Computed values

As measured, Pb2FeTaO6 (alloy, R3m) has an ordered moment of 3.08 μB (for Fe, 10 K, neutron powder diffraction). We ran HSEsol on lead iron tantalum oxide (Pb$_2$FeTaO$_6$) in Pmm2 (remark: not the ground state) and found that its largest atomic spin magnetic moment is 4.214 μB.
We ran HSE06 on barium uranium cobalt oxide (Ba$_2$UCoO$_6$) in Fm$\bar{3}$m and found that its largest atomic spin magnetic moment is 2.641 μB.
When VOF$_2$ in Imm2 (AFM ↑↓↑↓) is calculated with LDA, the largest atomic spin magnetic moment is 0.994 μB and the energy with respect to the calculation started from parallel spins is -0.994 meV per V atom.
When AlVCl$_4$I$_2$ in C2/m is calculated with rVV10, the largest atomic spin magnetic moment is 1.835 μB.
We ran GAM on BaVF6 in R-3m and found that its largest atomic spin magnetic moment is 1.049 μB.
When vanadium tungsten oxide (VW$_3$O$_8$) in Immm (-2.4% [001] uniaxial strain) is calculated with HSE06, the largest atomic spin magnetic moment is 1.836 μB.
Experimentally, KNiF3 (Pm-3m) has an ordered moment of 2.2 μB (cubic, for Ni, 4.2 K). When cubic perovskite KNiF$_3$ is calculated with r²SCAN, the largest atomic spin magnetic moment is 1.702 μB.
When francium copper fluoride (Fr$_2$CuF$_5$) in P4/mmm is calculated with r2SCAN+SOC, the largest atomic spin magnetic moment is 1.072 μB and the largest orbital moment magnitude on any atom is 0.060 μB.
We ran r²SCAN on magnesium chromium tantalum nitride (Mg$_2$CrTaN$_4$) in P2/m (-0.75% [100] uniaxial strain) and found that its largest atomic spin magnetic moment is 2.716 μB, its strain energy is 0.824 meV/atom and its uniaxial tensile stress (negative in compression) is -3.287 GPa.
We ran DD-r2SCANH on CrFCl$_2$ in Immm ((001) biaxial strain, ε = -1%) and found that its largest atomic spin magnetic moment is 2.941 μB.
When strontium chromium iron oxide (Sr$_4$CrFeO$_6$) in C2/m (+0.8% [001] uniaxial strain) is calculated with r²SCAN, the largest atomic spin magnetic moment is 3.502 μB, the strain energy is 0.226 meV/atom and the uniaxial tensile stress (negative in compression) is 0.874 GPa.
When rubidium molybdenum sulfide (Rb$_4$MoS$_4$) in P$\bar{4}$3m (sheared by +1.2% between the [110] and [001] axes) is calculated with GGA-PBEsol, the largest atomic spin magnetic moment is 1.339 μB, the strain energy is 0.087 meV/atom and the shear stress is 0.082 GPa.
When potassium chromium fluoride (KCrF$_6$) in R$\bar{3}$ (UUD spin structure) is calculated with r²SCAN, the largest atomic spin magnetic moment is 0.849 μB and the total energy with respect to the solution started from parallel spins is 0.518 meV per Cr atom.
We ran HSE06 on rutile VO$_2$ in P4$_2$/mnm (AFM ↑↓↑↓) (remark: doubtful) and found that its largest atomic spin magnetic moment is 0.948 μB.
When VAu$_3$ intermetallic in P6$_3$/mmc is calculated with r²SCAN, the largest atomic spin magnetic moment is 2.584 μB.
When silver copper fluoride (Ag$_2$CuF$_4$) in Cmce ((001) biaxial strain, ε = +1%) is calculated with PBEsol+SOC, the largest atomic spin magnetic moment is 0.644 μB and the largest orbital moment magnitude on any atom is 0.065 μB.
We ran PBE+U on Gd$_3$Pd$_6$In$_2$Sn$_3$ intermetallic in Pmmn and found that its largest atomic spin magnetic moment is 6.950 μB.
When yttrium copper fluoride (YCuF$_6$) in R$\bar{3}$m is calculated with LDA+U, the largest atomic spin magnetic moment is 1.144 μB.
When Ti2ZrMoS8 in P2/m (-2.25% uniaxial strain along [100]) is calculated with HSE12, the largest atomic spin magnetic moment is 1.522 μB.
We ran r²SCAN on a sheet of NpSO5 (+2.4% biaxial strain in its plane) and found that its largest atomic spin magnetic moment is 1.128 μB.
We ran GGA-PBEsol on DyAgCu$_4$ intermetallic in F$\bar{4}$3m ((111) biaxial strain, ε = -2%) and found that its largest atomic spin magnetic moment is 4.769 μB and its average in-plane stress (tensile positive) is -4.268 GPa.
We ran GGA-PBEsol on sodium chromium oxide (NaCrO$_2$) in C2/m and found that its largest atomic spin magnetic moment is 2.682 μB.
When lutetium cobalt gallium oxide (LuCoGaO$_4$) in Cm (at p = 6 GPa) is calculated with HSE06, the largest atomic spin magnetic moment is 2.598 μB.
When BaLa2MnS5 (I4/mcm) is measured, the ordered moment is 4.21 μB (for Mn, 7 K, powder neutron diffraction). When barium lanthanum manganese sulfide (BaLa$_2$MnS$_5$) in I4/mcm (ferromagnetic) is calculated with r²SCAN, the largest atomic spin magnetic moment is 4.202 μB.